- ordered Hf₀.₅Ti₀.₅NiW in #44: DFT (PBEsol) volume per atom 15.1 Å^3/atom
- CaCuF6 in R-3: DFT (PBEsol) formation enthalpy -2.12 eV/atom
- CsMg4P3 in P4/mmm: DFT (PBEsol) Debye temperature (elastic) 317.1 K
- CaMg5N4 in C2: r²SCAN+D4 direction-averaged hole mass mh (harmonic mean) 0.541 m_0, maximum phonon frequency at Γ (simulation cell) 590.0 cm⁻¹, excess enthalpy over a mechanical mixture of R-3c Ca₃N₂ and R-3c Mg₃N₂ 27.59 meV atom⁻¹
- InSb, (111)-plane biaxial strain: +4.5%: DFT (r2SCAN) minimum optical phonon frequency ω_min at the Γ point (imaginary modes negative) 153.8 cm⁻¹, average κL at 300 K 11.09 W/m·K, 300 K lattice thermal conductivity (LTC) transverse to the c axis 10.82 W/m·K, c-axis lattice thermal conductivity at 300 K 11.61 W/m·K, κl,avg (300 K, no isotope scattering) 11.14 W/m·K; vs experimental value: unstrained InSb (F-43m): thermal conductivity = 15.5 W/(m K); unstrained InSb (cubic, F-43m): thermal conductivity = 0.17 W/(cm K) (300 K); unstrained InSb (zincblende, F-43m): thermal conductivity = 18 W/(m K) (298 K)
- CaZn₃S₂Se₂ in #160: DFT (r2SCAN) electron effective mass m* 0.19 m_0
- Hf₃MoIr₂ in #65: DFT (r2SCAN) density of states N(E) averaged over approximately EF ± 0.2 eV 0.391 states/eV per atom
- ordered W₀.₅Mo₀.₅Se₂ in #8, external pressure of 2 GPa: GFN1-xTB (tight binding) (remark: doubtful: it relaxed to a cell whose proportions differ from the given one's by over 8%) minimum optical phonon frequency ω_min at the Γ point (imaginary modes negative) 88.87 cm⁻¹
- ZnAlBTe4 in I-4: DFT (PBEsol) minimum optical phonon frequency ω_min at the Γ point (imaginary modes negative) 63.20 cm⁻¹, relative permittivity εr (electronic contribution, averaged over directions) 9.254, n_avg (long-wavelength limit, mean over directions) 3.042, birefringence (ne − no) 0.023
- Li2TlPBr6 in R-3: r²SCAN+rVV10+SOC formation enthalpy -1.13 eV/atom
- Ag3TaS3Te in R3m: PET-MAD-S 1.6 (machine-learned potential) minimum optical phonon frequency ω_min at the Γ point (imaginary modes negative) 29.67 cm⁻¹, average κL at 300 K 0.768 W/m·K, 300 K lattice thermal conductivity (LTC) transverse to the c axis 0.792 W/m·K, c-axis lattice thermal conductivity at 300 K 0.718 W/m·K, κl,avg (300 K, no isotope scattering) 0.768 W/m·K
- Sr₂PdGa₃ in #25: SCAN (remark: doubtful: it includes the strain energy of another functional's geometry) formation enthalpy -0.65 eV/atom
- WVS₂Se₂ in #187: rVV10 magnetic moment per atom 0.16 μ_B/atom
- Ti₆Al₂C in #225: MACE-MPA-0 (machine-learned potential) minimum optical phonon frequency ω_min at the Γ point (imaginary modes negative) 127.0 cm⁻¹
- NbCo2Pt in Fm-3m: DFT (PBEsol) (remark: doubtful: the cell is unstable against strain in DFT) C11 186.6 GPa, C12 283.8 GPa, C44 115.4 GPa
- brookite TiO₂ in #61, uniaxial strain ε = +0.8% along [001]: r²SCAN+D3(BJ)-ATM ε(0) 59.9; vs experimental value: unstrained TiO2 (brookite, Pbca): static permittivity = 80 (natural mineral sample)
- Li₂Ni₃Si in #166: PET-OMat-S (machine-learned potential) volume per atom 12.4 Å^3/atom
- LaScP₂ in #123: HSE12s bulk modulus B 85 GPa
- ordered Hg₀.₂₅Zn₀.₇₅S₀.₅Se₀.₅ in #156: DFT (PBEsol) (remark: without LO-TO splitting) highest optical phonon frequency at Γ 328 cm⁻¹
- Ti₄ZnInO₂ in #187, (10-10)-plane biaxial strain: +1.2%: PET-OMAD-S (machine-learned potential) volume per atom 13.5 Å^3/atom
- TiTa₃ in #71, external pressure of 8 GPa: DFT (r2SCAN) minimum optical phonon frequency ω_min at the Γ point (imaginary modes negative) 65.74 cm⁻¹
- MgO2 in Pa-3: DD-r²SCANH calculated bandgap 8.45 eV; vs experimental value: MgO2 (Pa-3): optical gap = 4.41 eV (nanostructure, UV-Vis absorption)
- 2H-ZnS, uniaxial strain ε = -2.4% along [11-20]: DFT (PBEsol) strain energy 3.490 meV atom⁻¹, uniaxial stress (+ tensile, − compressive) -2.326 GPa
- Cs₄RbCuO₂Te in #123: PBEsol+U volume per atom 35.4 Å^3/atom